## In1 Li1 O1 Te1 in Pmm2, -2.25% (001) biaxial strain
DFT-PBE results
remark: without LO-TO splitting
highest optical phonon frequency at Γ: 403 1/cm

## Co4 Ga1 Re2 Tl1 in R-3m
PET-OMat-S (machine-learned potential) results
remark: not the ground state
bulk modulus B0: 172 GPa

## B2 Ga3 In1 N6 in P3m1
HSE06@PBE results
theoretical min. direct gap: 2.052 eV

## GdYBr6, sheet
DFT-PBE results
CBM depth below vacuum: 5.21 eV

## LuNi4Sn in F-43m, +1.5% biaxial strain in the (001) plane
DFT-PBE results
crystallographic density Dx: 10.09 g/cm3
nearest-neighbor distance averaged over all atoms: 2.602 Å
shortest Ni–X distance (X in the first shell): 2.467 Å
longest Ni–X distance (X = first-shell neighbor): 2.521 Å
lattice strain perpendicular to the (001) planes: -1.740 %

## Au6 Cs4 S5 in P31m
DFT-PBEsol results
cell volume per atom: 32.0 Å³/atom
experiment: volume 32.04 Å³/atom (diffraction)

## CuPt-ordered InGaSb2 in R3m
DFT-PBE results
lattice constant a: 4.544 Å
cell length c: 22.32 Å
crystallographic density Dx: 5.343 g/cm3
nearest-neighbor distance averaged over all atoms: 2.740 Å

## Co3 Cu3 Mn1 Nb1 in P-4m2
DFT-PBE results
net magnetization: 0.63 Bohr magnetons per atom

## osbornite (titanium(III) nitride), -1% axial strain in the [001] direction
DFT-PBE results
remark: doubtful: it includes the strain energy of another functional's geometry
strain-induced change in total energy: 5.280 meV atom⁻¹

## Ge1 Si3 in R3m, +1% (0001) biaxial strain
DFT-PBEsol results
lowest zone-centre optic mode frequency (negative when imaginary): 88.85 1/cm

## griceite (lithium fluoride), +1% (001) biaxial strain
DFT-PBE results
lowest zone-centre optic mode frequency (negative when imaginary): 242.8 1/cm
mean electronic dielectric constant ε∞: 2.041
mean long-wavelength refractive index: 1.429
birefringence n∥ − n⊥ relative to the optic axis: 0.000
experiment: unstrained LiF (Fm-3m): electronic permittivity 1.9 (table mostly at 300 K), refractive index 1.36 (at 3500 nm)

## NbMo in Pm-3m
DFT-PBE results
bulk modulus B0: 217 GPa